DFT results

PBEsol predicts that Mn6SnBi intermetallic [P-6m2] (remark: doubtful: it includes the strain energy of another functional's geometry) has a formation enthalpy of 0.3 eV atom⁻¹.

AM05 predicts that cubic barium titanate [Pm-3m] (remark: doubtful) has a hole effective mass (harmonic mean over directions) of 1.099 m_0.

PBE predicts that the potassium lanthanum tantalum oxide KLa2TaO6 [P4mm] has a m_e* of 0.46 m_0.

SevenNet-0 (machine-learned potential) predicts that LiHf5 intermetallic [P-62m] has an atomic volume of 21 A^3/atom.

MACE-MPA-0 (machine-learned potential) gives the sodium scandium zirconium oxide NaScZr2O6 [P4/mmm] a formation enthalpy of -2.9 eV atom⁻¹.

PBE predicts that rhombohedral aluminum carbide has a m_e* of 0.35 m_0.

HSE06@PBE predicts that a 2D sheet of tin platinum sulfide SnPtS4 (biaxial in-plane strain ε = +1.2%) has a calculated direct band gap of 2.627 eV.

Measurements on Ge (Fd-3m) find a bulk modulus of 75.8 GPa (diamond cubic). PBE gives diamond-cubic germanium [Fd-3m] a bulk modulus B_0 of 60 GPa.

PBE predicts that the titanium vanadium chromium nitride TiVCrN3 [P3m1] has a net magnetic moment μ of 0.4 μB per atom.

PBE predicts that ordered Al0.25In0.75P0.25As0.75 [Pm] (external pressure of 6 GPa) has an atomic volume of 25 A^3/atom.

PBEsol predicts that Tl3I2Br [P-6m2] has a hole effective mass (harmonic mean over directions) of 0.288 m_0.

PBE gives a 2D sheet of IPZr (biaxial in-plane strain ε = +2%) a calculated electronic band gap of 1.8 eV.